## ordered Ba$_{0.25}$Ca$_{0.75}$MnF$_4$ (#8)
PBE+U results
maximum atom-resolved spin moment: 4.670 Bohr magnetons

## ZrTiTe4, sheet, -1.5% biaxial strain in its plane
PET-OMat-S (machine-learned potential) results
strain energy: 3.323 meV per atom
average in-plane stress (tensile positive): -0.842 N/m

## InGaNSb (#160), ε$_{biax}$ = +0.8% in the (0001) plane
PBEsol results
remark: doubtful
mean Fermi velocity ⟨v$_F$⟩: 4.073 10⁵ m/s

## NaTl$_3$Li$_4$S$_4$ (#215)
PET-OMAD-S+D3(BJ) (machine-learned potential) results
lowest zone-center optical phonon frequency (negative if imaginary): -77.09 cm-1

## ordered Sn$_{0.5}$Si$_{0.5}$O$_2$ (#65), ε$_{biax}$ = +1.6% in the (001) plane
LDA results
V/N: 10 A^3/atom

## In$_2$GaAl$_3$P$_6$ (#115)
optB88-vdW results
remark: doubtful
CBM effective mass: 0.31 mₑ

## antiperovskite Ca3SnO (Pm-3m), +1.5% biaxial strain in the (001) plane, other dimensions held
MACE-MPA-0+D3(BJ) (machine-learned potential) results
strain energy: 4.305 meV per atom
mean in-plane stress (negative in compression): 2.030 GPa

## ordered TiSi$_{0.75}$Ge$_{0.25}$ (#47)
PET-OMat-S (machine-learned potential) results
V/N: 15 A^3/atom

## KCaCO$_3$F (#187), ε$_{biax}$ = -2.4% in the (0001) plane
WC results
V/N: 14 A^3/atom
expt.: unstrained KCaCO3F (P-6m2): volume 14.34 Å³/atom (295 K, diffraction)

## t-ZrO$_2$
LDA results
lowest zone-center optical phonon frequency (negative if imaginary): 143.0 cm-1
ε$_∞$ (isotropic average): 5.596
directionally averaged long-wavelength refractive index: 2.365
refractive index difference n$_e$ − n$_o$: -0.110
expt.: electronic permittivity 4.9 (tetragonal, average over directions); ZrO2 (phase not stated): size of the birefringence 0.07; ZrO2 (tetragonal, P42/nmc): refractive index 2.05 (film, visible region, approximate)

## MgTaHg$_6$ (#187)
r2SCAN results
density of states within about 0.2 eV of the Fermi energy: 0.424 states/eV per atom

## Al4Sb3As (P-43m)
MACE-MPA-0+D3(BJ) (machine-learned potential) results
lowest zone-center optical phonon frequency (negative if imaginary): 68.10 cm-1

## TiMoTe$_4$ (#187)
rVV10 results
density of states within about 0.2 eV of the Fermi energy: 0.317 states/eV per atom

## InAlS$_3$ (#8), under uniaxial strain of -1% in the [010] direction
PBE+D3(BJ) results
calculated bandgap energy: 1.1 eV

## Mo2Te3S, sheet
HSE06 results
remark: doubtful
ionisation energy: 5.6 eV

## Cs$_2$TlNiF$_6$ (#225), under 10 GPa
PBEsol results
density of states within about 0.2 eV of the Fermi energy: 0.142 states/eV per atom
spin polarisation near the Fermi level: 97.35 %
maximum atom-resolved spin moment: 1.078 Bohr magnetons

## hcp Ru (P63/mmc), +1% biaxial strain in the (0001) plane
CHGNet 0.3.0 (machine-learned potential) results
V/N: 14 A^3/atom
expt.: unstrained Ru (P63/mmc): volume 13.57 Å³/atom (diffraction)

## TaReSe$_3$Te (#156)
SCAN results
calculated bandgap energy: 0.0 eV

## rock-salt SnTe, ε$_{biax}$ = +1.5% in the (0001) plane
PBE results
V/N: 33 A^3/atom
expt.: unstrained SnTe (Fm-3m): volume 31.55 Å³/atom (diffraction)

## rhombohedral LiNbO$_3$ (#161), ε$_{biax}$ = +1.5% in the (11-20) plane
GLLB-SC results
remark: doubtful
CBM effective mass: 1.54 mₑ

## ordered Cd$_{0.5}$Mg$_{0.5}$Te (#156), ε$_{biax}$ = -0.8% in the (0001) plane
PBE results
calculated bandgap energy: 1.4 eV

## ordered Ta$_{0.5}$Nb$_{0.5}$P (#44)
LDA results
remark: without LO-TO splitting
highest Γ-point phonon frequency: 405 cm-1

## ordered In$_{0.5}$Al$_{0.5}$Sb (#31), ε$_{biax}$ = +0.75% in the (100) plane
PBEsol results
calculated lowest direct band-gap energy E$_{dir}$: 0.314 eV

## MoReTe$_4$ (#187)
r2SCAN results
maximum atom-resolved spin moment: 0.894 Bohr magnetons